According to DFT-PBE, intermetallic La2Mg (I4/mmm) has a mean atomic volume of 33.5 Å³/atom. According to r2SCAN+U+rVV10, cesium iron chloride (Cs2FeCl6) (Fm-3m) has a mean atomic volume of 28.3 Å³/atom. According to DFT-r2SCAN, Zr2Co3Ga (R-3m) has a mean atomic volume of 14.8 Å³/atom. According to DFT-PBE, barium iridium germanide (BaIrGe) (P213) has a mean atomic volume of 26.2 Å³/atom. According to r2SCAN+U+rVV10, rubidium manganese bromide (Rb3Mn2Br7) (P63) has a mean atomic volume of 35.0 Å³/atom. According to r2SCAN+rVV10, strontium gallium telluride (SrGa3Te4) (R-3m) has a mean atomic volume of 33.3 Å³/atom. At the DFT-HSE06 level, lanthanum gold oxide (LaAuO3) (Ama2) shows a mean atomic volume of 15.1 Å³/atom. When LaAuO3 (Pbcm) is measured, the volume is 15.02 Å³/atom (diffraction). According to DFT-r2SCAN, sodium thallium lutetium fluoride (NaTl2LuF6) (Fm-3m) has a mean atomic volume of 16.7 Å³/atom. At the r2SCAN+rVV10 level, manganese fluoride (Mn2F7) (P-1) shows a mean atomic volume of 11.7 Å³/atom. At the DFT-r2SCAN level, silver gold chloride (Ag2AuCl5) (P-1) shows a mean atomic volume of 25.5 Å³/atom. According to DFT-PBE, LiMn2F6 (P42/mnm) has a mean atomic volume of 11.9 Å³/atom. At the DFT-r2SCAN level, manganese bismuth antimonide (Mn4BiSb3) (Pmm2) shows a mean atomic volume of 22.3 Å³/atom. At the DFT-PBE level, NaAu(IO3)4 (P1) shows a mean atomic volume of 17.1 Å³/atom. Measurements on NaAu(IO3)4 (P1) find a volume of 15.52 Å³/atom (293 K, diffraction). At the DFT-r2SCAN level, europium(II) orthosilicate (P21) shows a mean atomic volume of 14.6 Å³/atom. Experimentally, Eu2SiO4 (Pnma) has a volume of 14.10 Å³/atom (diffraction). At the r2SCAN+rVV10 level, sodium strontium cadmium arsenide (Na2SrCdAs2) (Pmc21) shows a mean atomic volume of 24.6 Å³/atom. According to DFT-HSE06, YSF (P63/mmc) has a mean atomic volume of 19.8 Å³/atom. In the lab, YSF (P63/mmc) shows a volume of 19.75 Å³/atom (diffraction).